Computed values

Q: What does rev-vdW-DF2 give for C3 Ge3 Si4 Sn2 (P3m1, trigonal) (+2.4% equibiaxial strain in (0001))?
A: The lattice constant a is 3.468 Å, the lattice constant c is 20.98 Å, the density is 4.588 g/cm³, the mean distance to the nearest neighbour is 2.181 Å, the longest distance from Ge to its first shell of neighbours is 2.457 Å and the strain normal to the (0001) plane is -0.721 %.

Q: What does DFT-PBEsol give for C3 Ge1 Pb4 (P-4m2, tetragonal) (-1.5% equibiaxial strain in (001))?
A: The lattice constant a is 3.782 Å, the lattice constant c is 11.87 Å, the density is 9.174 g/cm³, the mean distance to the nearest neighbour is 2.357 Å, the shortest distance from Ge to its first shell of neighbours is 2.727 Å and the longest distance from Ge to its first shell of neighbours is 2.727 Å.

Task: estimate the DFT-PBE result for C2 Si1 Ti1 (P6_3mc, hexagonal) (-4.5% axial strain in the [1-100] direction).
Answer: lattice constant a 3.139 Å, lattice constant c 10.56 Å, density 3.583 g/cm³, mean distance to the nearest neighbour 1.908 Å, shortest distance from C to its first shell of neighbours 1.888 Å and longest distance from C to its first shell of neighbours 2.120 Å

Task: estimate the DFT-PBE result for CaZrIr6Si4 (P6/mmm) (at 9 GPa).
Answer: lattice constant a 5.417 Å, lattice constant c 7.346 Å, density 12.43 g/cm³, mean distance to the nearest neighbour 2.521 Å, shortest distance from Si to its first shell of neighbours 2.391 Å and longest distance from Si to its first shell of neighbours 2.433 Å

Q: What does PBE+D3(BJ) give for I2 P1 Pb1 Y1 (P-6m2, hexagonal)?
A: The lattice constant a is 4.496 Å, the lattice constant c is 11.87 Å, the density is 4.643 g/cm³, the mean distance to the nearest neighbour is 3.020 Å, the shortest distance from Y to its first shell of neighbours is 2.596 Å and the longest distance from Y to its first shell of neighbours is 2.596 Å.

In the lab, FeZn13 (C2/m) shows a = 13.408, b = 7.605, c = 5.074 Å (X-ray diffraction, on the paper's own axes) and a density of 7.18 g/cm³ (monoclinic).
Task: estimate the DFT-PBEsol result for FeZn13 (C2/m).
Answer: lattice constant a 10.56 Å, lattice constant b 7.408 Å, lattice constant c 5.007 Å, density 7.827 g/cm³, mean distance to the nearest neighbour 2.525 Å and β of the conventional cell 101.0 °

Task: estimate the DFT-PBE result for Mg3 O7 Zn4 (R3m, rhombohedral) (-1% equibiaxial strain in (11-20)).
Answer: lattice constant a 3.251 Å, lattice constant c 55.37 Å, density 4.349 g/cm³, mean distance to the nearest neighbour 1.988 Å, shortest distance from Zn to its first shell of neighbours 1.993 Å and longest distance from Zn to its first shell of neighbours 2.002 Å

Q: What does DFT-PBE give for Al1 As4 Ga1 In2 (Pmm2, orthorhombic)?
A: The lattice constant a is 4.210 Å, the lattice constant b is 8.420 Å, the lattice constant c is 5.964 Å, the density is 4.917 g/cm³, the mean distance to the nearest neighbour is 2.545 Å and the shortest distance from Ga to its first shell of neighbours is 2.522 Å.

Experimentally, unstrained SiC (2H wurtzite, P63mc) has a density of 3.2 g/cm³ (single crystal, X-ray density, X-ray diffraction). Experimentally, unstrained SiC (α, hexagonal, P63mc) has a = 3.082, c = 5.039 Å.
Task: estimate the DFT-PBE result for 2H-carborundum (-0.5% equibiaxial strain in (0001)).
Answer: lattice constant a 3.076 Å, lattice constant c 5.079 Å, density 3.199 g/cm³, mean distance to the nearest neighbour 1.886 Å, shortest distance from C to its first shell of neighbours 1.886 Å and longest distance from C to its first shell of neighbours 1.906 Å